DFT results

According to MS2, Pb5HgS3Te3 [P3m1] has an average volume per atom of 37.2 Å^3/atom. At the PBE level, trigonal GaAlP$_2$ [P3m1] shows an average volume per atom of 20.9 Å^3/atom. According to r²SCAN, hexagonal CsAlSiO$_4$ [P6$_3$] has an average volume per atom of 16.2 Å^3/atom. When CsAlSiO4 (Pna21) is measured, the volume is 16.22 Å³/atom (diffraction). At the r²SCAN level, hexagonal HfTaAlC [P$\bar{6}$m2] shows an average volume per atom of 15.2 Å^3/atom.